First-principles data

r²SCAN predicts that a neutral vacant gold site (4-fold site) in tetragonal Ba2PdAu3Zn4 (P-4m2) (calculated in a cell of 30 atoms) has a density of states within about 0.4 eV of the Fermi level of 0.449 states/eV per atom.
GGA-PBEsol predicts that a neutral vacant gold site in tetragonal Mg4Sc5Au (P4/mmm) (calculated in a cell of 40 atoms) has a density of states within about 0.4 eV of the Fermi level of 1.089 states/eV per atom.
WC gives tetragonal YRu2Ge2 (I4/mmm) (remark: doubtful: it includes the strain energy of another functional's geometry) a formation energy of -0.7 eV/atom.
MS0 predicts that substitutional tantalum on the calcium site in scheelite-type CaMoO4 (site fraction 1/4) has a net spin moment of the cell of 2.999 μB and a largest spin moment on one atom of 0.862 μB.
MACE-MPA-0 (machine-learned potential) gives substitutional cobalt on the iridium site in hexagonal RuIr3 (P63/mmc) (site fraction 1/18) a substitution energy of 0.0 eV.
MACE-MPA-0 (machine-learned potential) predicts that monoclinic ScNbFeSiGe (Cm) has a formation energy of -0.6 eV/atom.
GAM predicts that a neutral vacant arsenic site (site 3 of 3) in rhombohedral Ga6AlAs7 (R3) (calculated in a cell of 42 atoms) (remark: doubtful) has a net spin moment of the cell of 0.457 μB and a largest spin moment on one atom of 0.056 μB.
HSE predicts that the (010) surface of CaHOAt (C2/m) (6.2 Å film) has an ionization potential of 6.1 eV.
r²SCAN gives neutral antisite selenium on the bismuth sublattice (site 2 of 2) in monoclinic Bi2Se3 (P21/m) (40-atom simulation cell, Se-rich chemical potentials) a formation energy of 1.1 eV.
r²SCAN gives monoclinic MgLa2Y (C2/m) a lattice constant a of 7.627 Å, a lattice constant b of 7.626 Å and a lattice constant c of 9.838 Å.
r²SCAN predicts that the (100) surface of Pd8CuIn2 (C2/m) (20.0 Å film) has a density of states within about 0.2 eV of the Fermi level of 0.500 states/eV per atom.
r²SCAN gives orthorhombic PdAg5 (Cmmm) a lattice constant a of 4.129 Å, a lattice constant b of 11.94 Å and a lattice constant c of 4.094 Å.
MS2 predicts that the (11-20) face of rhombohedral PbSnPo2 (R-3m) (9.2 Å thin film) (remark: doubtful: it includes the strain energy of another functional's geometry) has a surface energy of 0.3 J/m2.
DFT-LDA gives a neutral Pt-on-Se antisite (site 3 of 4) in a sheet of Hf2PtSe4Te2 (27-atom cell, from the pure elements) (remark: doubtful: it includes the strain energy of another functional's geometry) a formation energy of 1.9 eV.
DFT-LDA predicts that the (010) face of monoclinic MgHgSe2 (Cm) (8.6 Å thin film) has an ionization potential of 6.1 eV.
HSE gives the (010) face of monoclinic Ga2AlBAs4 (Cm) (5.7 Å thin film) a mean distance to the nearest neighbour of 2.253 Å, a distance between the film's outermost nuclei of 4.549 Å and a shortest distance between two atoms of 2.041 Å.
r²SCAN predicts that Mo substituting for Ta in Ta2GaC MAX phase (P63/mmc) (1 in 16) has a substitution energy of 0.9 eV.
DFT-LDA predicts that substitutional selenium on the arsenic site (site 2 of 2) in orthorhombic In5P2As3 (F222) (site fraction 1/9) (remark: doubtful: it includes the strain energy of another functional's geometry) has a substitution energy of 0.1 eV.
BEEF-vdW predicts that a 2D sheet of rhombohedral ZrBrCl (R3m) (2 ML) has a hole mass (harmonic mean over directions) of 0.476 m_e.
HSE predicts that orthorhombic NaAuO2 (Cmcm) has a computed widest gap near the Fermi level of 2.806 eV and a computed gap between filled and empty levels of 2.806 eV.
PET-OMAD-S (machine-learned potential) gives the (100) face of tetragonal CaIrPtSi2 (P4/nmm) (6.1 Å thin film) a surface energy of 1.5 J/m2.
rigid-ion Morse (force field) predicts that triclinic Sc4SiGe3O14 (P1) has a volume of 12 Å³/atom.
EAM (force field) gives the (100) face of tetragonal Zr4PtCu (I422) (6.6 Å thin film) a surface energy of 1.8 J/m2.
DFT-LDA gives substitutional nickel on the magnesium site in cubic Mg3N2 (site fraction 1/24) (remark: doubtful) a computed widest gap near the Fermi level of 0.346 eV. In the lab, undoped Mg3N2 (Ia-3) shows a band gap of 2.8 eV.
HSE predicts that neutral interstitial fluorine in trigonal MgCd3SeTe3 (P3m1) (calculated in a cell of 32 atoms) has a computed widest gap near the Fermi level of 1.413 eV and a computed gap between filled and empty levels of 0.000 eV.
DFT-LDA predicts that the (001) face of orthorhombic Ni8InSn2 (Immm) (5.5 Å thin film) has a density of states within about 0.2 eV of the Fermi level of 1.123 states/eV per atom.
GGA-PBEsol gives monoclinic Ba2CaB2S6 (C2/m) a shear modulus (Hill average) of 17.29 GPa, a Young's modulus (Hill average) of 45.75 GPa, a Poisson's ratio (Hill average) of 0.323, a longitudinal speed of sound in a polycrystal of 4.397 km/s and a transverse speed of sound in a polycrystal of 2.248 km/s.
GGA-PBEsol gives neutral interstitial oxygen in cubic ScRh3C (Pm-3m) (35-atom cell, chemical potentials of the pure elements) a formation energy of -1.1 eV.
GGA-PBEsol predicts that tetragonal Ni3In (I4/mmm) has a mean Fermi velocity of 1.878 10⁵ m/s, a shear modulus (Hill average) of 58.81 GPa, a Young's modulus (Hill average) of 159.0 GPa, an elastic constant C11 of 232.4 GPa, an elastic constant C12 of 137.7 GPa and an elastic constant C13 of 164.6 GPa.
HSE gives the (110) face of cubic RuFeIrSi (F-43m) (4.2 Å thin film) a work function of 4.8 eV.
r²SCAN predicts that trigonal Ga7AlN6P2 (P3m1) has a lattice constant a of 3.326 Å and a lattice constant c of 22.08 Å.
HSE gives monoclinic NiRh7Pd2 (C2) (remark: doubtful: the cell isn't fully relaxed) a computed band gap of 0.0 eV.